{"compound": "SbNS₂Cl₆", "space_group": "Immm", "system": "under 2 GPa", "experimental value": "SbNS2Cl6 (Immm): a = 7.07, b = 7.976, c = 9.299 Å (diffraction, on the paper's own axes)", "method": "HSE06+D3", "unit-cell parameter a [Å]": 6.877, "length of lattice vector b [Å]": 7.741, "lattice constant c [Å]": 8.960, "crystal density [g/cc]": 2.873, "average nearest-neighbor distance ⟨dNN⟩ [Å]": 2.097, "smallest first-neighbour distance of antimony [Å]": 2.351}
{"compound": "C₆H₈N₂Se₂", "space_group": "P2₁/c", "method": "r2SCAN+D3(BJ)", "remark": "doubtful: the k-mesh, or the interpolation on it, may be too coarse", "unit-cell parameter a [Å]": 3.765, "Se-site bond distance averaged over the first neighbor shell [Å]": 2.369}
{"compound": "Ga2Al2NAs3", "space_group": "P-4m2", "method": "r2SCAN", "unit-cell parameter a [Å]": 3.817, "lattice constant c [Å]": 10.70, "crystal density [g/cc]": 4.603, "average nearest-neighbor distance ⟨dNN⟩ [Å]": 2.302, "smallest first-neighbour distance of arsenic [Å]": 2.407, "d_max from As to its first coordination shell [Å]": 2.418}
{"compound": "WSSe", "space_group": "P3m1", "system": "under biaxial strain of +0.75% in the (0001) plane", "method": "HSE06+D3", "unit-cell parameter a [Å]": 3.228, "lattice constant c [Å]": 19.27, "crystal density [g/cc]": 8.445, "average nearest-neighbor distance ⟨dNN⟩ [Å]": 2.452, "smallest first-neighbour distance of sulfur [Å]": 2.403, "d_max from S to its first coordination shell [Å]": 2.410}
{"compound": "Mg8SSe7", "space_group": "P3m1", "system": "-1.5% biaxial strain in the (0001) plane", "method": "HSE06", "unit-cell parameter a [Å]": 4.133, "lattice constant c [Å]": 27.41, "crystal density [g/cc]": 3.192, "average nearest-neighbor distance ⟨dNN⟩ [Å]": 2.530, "smallest first-neighbour distance of magnesium [Å]": 2.443, "d_max from Mg to its first coordination shell [Å]": 2.574}
{"compound": "Ga₂NiCuZr₈", "space_group": "P422", "method": "r2SCAN", "unit-cell parameter a [Å]": 6.665, "lattice constant c [Å]": 5.289, "crystal density [g/cc]": 7.007, "average nearest-neighbor distance ⟨dNN⟩ [Å]": 2.745}
{"compound": "Pb₃MgS₂SeTe", "space_group": "I4mm", "system": "ε_[110] = -0.8%, uniaxial", "method": "r2SCAN", "unit-cell parameter a [Å]": 5.990, "lattice constant c [Å]": 25.14, "crystal density [g/cc]": 6.749, "average nearest-neighbor distance ⟨dNN⟩ [Å]": 2.770, "smallest first-neighbour distance of magnesium [Å]": 2.465, "d_max from Mg to its first coordination shell [Å]": 2.579}
{"compound": "Ti2Ta5", "space_group": "R-3m", "method": "r2SCAN", "unit-cell parameter a [Å]": 4.651, "lattice constant c [Å]": 19.96, "crystal density [g/cc]": 13.33, "average nearest-neighbor distance ⟨dNN⟩ [Å]": 2.817, "smallest first-neighbour distance of titanium [Å]": 2.795, "d_max from Ti to its first coordination shell [Å]": 2.873}
{"compound": "Ag3AsS4", "space_group": "Pmn21", "experimental value": "a = 7.801, b = 6.973, c = 6.567 Å (diffraction, on the paper's own axes)", "method": "HSE06", "unit-cell parameter a [Å]": 7.907, "length of lattice vector b [Å]": 6.991, "lattice constant c [Å]": 6.654, "crystal density [g/cc]": 4.756, "average nearest-neighbor distance ⟨dNN⟩ [Å]": 2.318, "smallest first-neighbour distance of arsenic [Å]": 2.174}
{"compound": "Cu₃Ni₂Co₂", "space_group": "Imm2", "system": "under 8 GPa", "method": "PBEsol", "unit-cell parameter a [Å]": 2.428, "length of lattice vector b [Å]": 3.513, "lattice constant c [Å]": 17.06, "crystal density [g/cc]": 9.719, "average nearest-neighbor distance ⟨dNN⟩ [Å]": 2.422, "smallest first-neighbour distance of nickel [Å]": 2.414}
{"compound": "Y₂O₂Te", "space_group": "I4/mmm", "method": "r2SCAN", "unit-cell parameter a [Å]": 3.924, "lattice constant c [Å]": 12.46, "crystal density [g/cc]": 5.839, "average nearest-neighbor distance ⟨dNN⟩ [Å]": 2.480, "smallest first-neighbour distance of yttrium [Å]": 2.240, "d_max from Y to its first coordination shell [Å]": 2.240}
{"compound": "NaP₃O₈", "space_group": "C2/m", "system": "ε_[001] = -2%, uniaxial", "method": "HSE06", "unit-cell parameter a [Å]": 7.575, "length of lattice vector b [Å]": 4.843, "lattice constant c [Å]": 7.334, "crystal density [g/cc]": 3.011, "average nearest-neighbor distance ⟨dNN⟩ [Å]": 1.601, "smallest first-neighbour distance of phosphorus [Å]": 1.461}
{"compound": "Ac4SiGeI4", "space_group": "P2/m", "system": "-1.2% biaxial strain in the (001) plane", "method": "rev-vdW-DF2", "unit-cell parameter a [Å]": 7.909, "length of lattice vector b [Å]": 4.574, "lattice constant c [Å]": 11.39, "crystal density [g/cc]": 6.279, "average nearest-neighbor distance ⟨dNN⟩ [Å]": 3.258, "smallest first-neighbour distance of actinium [Å]": 3.160}
{"compound": "In₈Al₂P₈BiSb", "space_group": "Pm", "system": "under biaxial strain of -1% in the (010) plane", "method": "r2SCAN", "unit-cell parameter a [Å]": 7.237, "length of lattice vector b [Å]": 4.265, "lattice constant c [Å]": 17.18, "crystal density [g/cc]": 4.904, "average nearest-neighbor distance ⟨dNN⟩ [Å]": 2.511, "smallest first-neighbour distance of bismuth [Å]": 2.648}
{"compound": "La4HfZrO10", "space_group": "Amm2", "method": "r2SCAN", "unit-cell parameter a [Å]": 11.15, "length of lattice vector b [Å]": 4.197, "lattice constant c [Å]": 12.01, "crystal density [g/cc]": 5.819, "average nearest-neighbor distance ⟨dNN⟩ [Å]": 2.161}
{"compound": "MgCdHgS3", "space_group": "Imm2", "method": "HSE06", "unit-cell parameter a [Å]": 4.132, "length of lattice vector b [Å]": 4.134, "lattice constant c [Å]": 17.35, "crystal density [g/cc]": 4.859, "average nearest-neighbor distance ⟨dNN⟩ [Å]": 2.504}
{"compound": "AlPtCoTi", "space_group": "Pmma", "system": "ε_[010] = -0.75%, uniaxial", "method": "r2SCAN", "unit-cell parameter a [Å]": 5.487, "length of lattice vector b [Å]": 3.651, "lattice constant c [Å]": 5.480, "crystal density [g/cc]": 9.948, "average nearest-neighbor distance ⟨dNN⟩ [Å]": 2.550, "smallest first-neighbour distance of platinum [Å]": 2.584}
{"compound": "MoCr2Ge", "space_group": "Ama2", "method": "r2SCAN", "unit-cell parameter a [Å]": 4.658, "length of lattice vector b [Å]": 6.659, "lattice constant c [Å]": 6.670, "crystal density [g/cc]": 8.751, "average nearest-neighbor distance ⟨dNN⟩ [Å]": 2.394}
{"compound": "In3Se4", "space_group": "R-3m", "system": "at 4 GPa", "experimental value": "In3Se4 (layered rhombohedral, R-3m) at ambient pressure: a = 3.964, c = 39.59 Å", "method": "r2SCAN+D3(BJ)", "unit-cell parameter a [Å]": 3.931, "lattice constant c [Å]": 36.59, "crystal density [g/cc]": 6.718, "average nearest-neighbor distance ⟨dNN⟩ [Å]": 2.690, "smallest first-neighbour distance of indium [Å]": 2.618, "d_max from In to its first coordination shell [Å]": 2.785}
{"compound": "Al₃Co₂Fe₃", "space_group": "R3m", "system": "under 3 GPa", "method": "PBEsol", "unit-cell parameter a [Å]": 3.954, "lattice constant c [Å]": 19.44, "crystal density [g/cc]": 6.934, "average nearest-neighbor distance ⟨dNN⟩ [Å]": 2.399}
{"compound": "ordered Sn₀.₅Ge₀.₅", "space_group": "C2/m", "system": "under biaxial strain of -1.6% in the (001) plane", "method": "r2SCAN", "unit-cell parameter a [Å]": 14.07, "length of lattice vector b [Å]": 4.265, "lattice constant c [Å]": 7.585, "crystal density [g/cc]": 5.653, "average nearest-neighbor distance ⟨dNN⟩ [Å]": 2.545, "smallest first-neighbour distance of tin [Å]": 2.630}
{"compound": "In₂Pt₅Sc", "space_group": "I4/mmm", "system": "under biaxial strain of +0.75% in the (001) plane", "method": "r2SCAN", "unit-cell parameter a [Å]": 4.169, "lattice constant c [Å]": 15.49, "crystal density [g/cc]": 15.41, "average nearest-neighbor distance ⟨dNN⟩ [Å]": 2.813, "smallest first-neighbour distance of indium [Å]": 2.802, "d_max from In to its first coordination shell [Å]": 2.951}
{"compound": "MnMgRb₂F₆", "space_group": "Fm3̄m", "system": "spin-restricted", "method": "r2SCAN", "unit-cell parameter a [Å]": 8.092, "crystal density [g/cc]": 4.565, "average nearest-neighbor distance ⟨dNN⟩ [Å]": 2.185}
{"compound": "Al₆Mn", "space_group": "Cmcm", "system": "ε_[001] = -1.5%, uniaxial", "experimental value": "Al6Mn (Cmcm): a = 7.552, b = 6.498, c = 8.87 Å (on the paper's own axes); unstrained Al6Mn (Cmcm): density 3.27 g/cm³ (single crystal, contains slight Zn, Zn0.03Mn0.96Al6)", "method": "r2SCAN", "unit-cell parameter a [Å]": 7.502, "length of lattice vector b [Å]": 6.437, "lattice constant c [Å]": 8.600, "crystal density [g/cc]": 3.467, "average nearest-neighbor distance ⟨dNN⟩ [Å]": 2.477, "smallest first-neighbour distance of manganese [Å]": 2.414}
{"compound": "RbAuS2", "space_group": "Cmcm", "method": "HSE06", "unit-cell parameter a [Å]": 5.756, "length of lattice vector b [Å]": 13.96, "lattice constant c [Å]": 6.983, "crystal density [g/cc]": 4.104, "average nearest-neighbor distance ⟨dNN⟩ [Å]": 2.615}
{"compound": "ZrSn₂S₄Te₂", "space_group": "P3̄m1", "method": "r2SCAN+rVV10", "unit-cell parameter a [Å]": 3.794, "lattice constant c [Å]": 18.79, "crystal density [g/cc]": 5.047, "average nearest-neighbor distance ⟨dNN⟩ [Å]": 2.671, "smallest first-neighbour distance of sulfur [Å]": 2.597, "d_max from S to its first coordination shell [Å]": 2.616}
{"compound": "GeRuSi", "space_group": "Pnma", "method": "r2SCAN", "unit-cell parameter a [Å]": 5.933, "length of lattice vector b [Å]": 4.287, "lattice constant c [Å]": 6.962, "crystal density [g/cc]": 7.569, "average nearest-neighbor distance ⟨dNN⟩ [Å]": 2.452}
{"compound": "InCuCoSb", "space_group": "P2/m", "system": "ε_[010] = -0.8%, uniaxial", "method": "r2SCAN", "unit-cell parameter a [Å]": 5.043, "length of lattice vector b [Å]": 3.935, "lattice constant c [Å]": 7.069, "crystal density [g/cc]": 8.507, "average nearest-neighbor distance ⟨dNN⟩ [Å]": 2.553, "smallest first-neighbour distance of copper [Å]": 2.521}
{"compound": "VCu₂NaS₄", "space_group": "P4̄2m", "system": "ε_[110] = +1.2%, uniaxial", "method": "HSE06", "unit-cell parameter a [Å]": 5.459, "lattice constant c [Å]": 6.858, "crystal density [g/cc]": 2.676, "average nearest-neighbor distance ⟨dNN⟩ [Å]": 2.281, "smallest first-neighbour distance of sulfur [Å]": 2.168, "d_max from S to its first coordination shell [Å]": 2.313}
{"compound": "Ga₃In₃PAs₅", "space_group": "R3", "system": "ε_[0001] = +1%, uniaxial", "method": "r2SCAN", "unit-cell parameter a [Å]": 7.128, "lattice constant c [Å]": 20.68, "crystal density [g/cc]": 5.251, "average nearest-neighbor distance ⟨dNN⟩ [Å]": 2.499, "smallest first-neighbour distance of phosphorus [Å]": 2.441, "d_max from P to its first coordination shell [Å]": 2.597}
{"compound": "NiMoV₂", "space_group": "P4/mmm", "system": "under 6 GPa", "method": "r2SCAN", "unit-cell parameter a [Å]": 4.074, "lattice constant c [Å]": 3.080, "crystal density [g/cc]": 8.333, "average nearest-neighbor distance ⟨dNN⟩ [Å]": 2.554, "smallest first-neighbour distance of vanadium [Å]": 2.554, "d_max from V to its first coordination shell [Å]": 3.080}
{"compound": "AgScSe₂", "space_group": "P3̄m1", "experimental value": "AgScSe2 (orthorhombic, AgErSe2 type, P212121): density 5.33 g/cm³ (X-ray density)", "method": "HSE06", "unit-cell parameter a [Å]": 3.895, "lattice constant c [Å]": 6.674, "crystal density [g/cc]": 5.884, "average nearest-neighbor distance ⟨dNN⟩ [Å]": 2.761, "smallest first-neighbour distance of silver [Å]": 2.885, "d_max from Ag to its first coordination shell [Å]": 2.885}